Simulation summary

SrZnAsF in P4/nmm
functional: HSE06 hybrid DFT
formation energy from the elements: -2.04 eV atom⁻¹

Ba2Ni3PdP8 in P-4m2
functional: PET-OMat-S (machine-learned potential)
formation energy from the elements: -0.66 eV atom⁻¹

CsCl-type CsH
functional: vdW-DF-C09
formation energy from the elements: -0.46 eV atom⁻¹
measured: CsH (Fm-3m): formation enthalpy -54.2 kJ/mol (at 298 K, from a table of recommended values)

Ag12In3Au in Fmm2
functional: MACE-MPA-0 (machine-learned potential)
formation energy from the elements: -0.06 eV atom⁻¹